First-principles data

PET-OMAD-S (machine-learned potential) gives In5BP4Sb2 (space group Pm) a minimum optical phonon frequency ω_min at the Γ point (imaginary modes negative) of 37.60 cm⁻¹.
vdW-DF-C09 predicts that Ga2IBr (space group C2/m) has a direction-averaged hole mass m_h (harmonic mean) of 0.139 m_e.
hybrid DFT (HSE06) gives LaPd4Zn (space group F-43m) (remark: doubtful: it includes the strain energy of another functional's geometry) a relative total energy (Cmmm phase taken as zero) of 120.4 meV/atom.
DFT-LDA gives CaZrNi2Sb2 (space group R3m) a theoretical direct band gap of 0.939 eV.
MACE-MPA-0 (machine-learned potential) gives Co4AgFe (space group Pmm2) a bulk modulus B of 150 GPa.
PET-OMat-S (machine-learned potential) gives Rh2CoNiAl4 (space group R-3m) (remark: doubtful: the cell is unstable against strain in DFT) an elastic constant C44 of 38.60 GPa, a VRH Poisson's ratio of 0.397, a longitudinal acoustic velocity (polycrystalline average) of 5.682 km/s, a S-wave velocity of the polycrystalline material of 2.344 km/s and a Debye temperature from elastic constants of 337.8 K.
OFR2 gives Ag2Zn3Al3 (space group R32) a mean atomic volume of 15.6 Å^3/atom.
DFT (PBEsol) gives Ru7Rh2Ni (space group P3m1) a density of electronic states g(E) within roughly 0.2 eV on either side of the Fermi level of 0.969 states/eV per atom.
PBEsol+DMFT predicts that MnSb2O6 (space group P-31m) has a long-time d-shell moment in the paramagnet (maximum over sites) of 4.875 μB and an instantaneous d-shell moment (maximum over sites) of 4.888 μB.
DFT (PBEsol) gives Mg3Pt2In2 (space group R-3m) a bulk modulus B of 95 GPa.
DFT (r2SCAN) predicts that LaIrInGa4 (space group P4/mmm) (remark: doubtful: it includes the strain energy of another functional's geometry) has a formation energy of -0.59 eV atom⁻¹.
As measured, unstrained Ti2Cu3 (P4/nmm) has a volume of 13.67 Å³/atom (diffraction). r²SCAN+D3(BJ) predicts that Ti2Cu3 (space group P4/nmm) (+3.6% biaxial strain in the (001) plane) has a mean atomic volume of 13.8 Å^3/atom.
BEEF-vdW predicts that NbMoSeTe3 (space group P-6m2) (-2.25% uniaxial strain along [1-100], other dimensions held) has a density of electronic states g(E) within roughly 0.4 eV on either side of the Fermi level of 0.639 states/eV per atom, an E(ε) − E(0) of 4.352 meV/atom and a uniaxial stress (tension positive) of -2.221 GPa.
DFT (PBEsol) gives La2STeH2 (space group P-3m1) (+1% uniaxial strain along [1-100]) a CBM effective mass of 0.31 m_e.
DFT (r2SCAN) predicts that Rh5Co (space group P4/mmm) (-2% uniaxial strain along [001]) has a density of electronic states g(E) within roughly 0.4 eV on either side of the Fermi level of 1.224 states/eV per atom and a maximum site-projected spin moment of 2.085 μB.
DFT (r2SCAN) predicts that GdSbO4 (space group P2/c) has a theoretical bandgap energy of 2.77 eV.
DFT (PBEsol) predicts that BaSrZr2O6 (space group R3m) has a mean atomic volume of 14.4 Å^3/atom.
DFT (PBEsol) predicts that CsKS (space group Pnma) has a formation energy of -1.09 eV atom⁻¹.
DFT (PBEsol) gives YNi2C2 (space group Fddd) a density of electronic states g(E) within roughly 0.2 eV on either side of the Fermi level of 0.463 states/eV per atom.
MN15 gives CdMgS2 (space group I-42d) a theoretical bandgap energy of 4.48 eV.
DFT (PBEsol) gives PtPdGeSi (space group Pm) (uniaxial strain ∥ [001]: +2%, transverse dimensions constant) a density of electronic states g(E) within roughly 0.2 eV on either side of the Fermi level of 0.271 states/eV per atom, an E(ε) − E(0) of 4.394 meV/atom and a uniaxial stress (tension positive) of 4.476 GPa.
r²SCAN+D3(BJ) predicts that YSeCl (space group Pmmn) has a formation energy of -2.42 eV atom⁻¹.
DFT-LDA gives CaMn2C2 (space group Fddd) (spins alternating (010) planes) (remark: doubtful: it includes the strain energy of another functional's geometry) a ΔE vs. FM start of 16.29 meV per Mn atom.
DFT (PBEsol) gives BaHfPb2O6 (space group P4mm) a mean atomic volume of 14.9 Å^3/atom.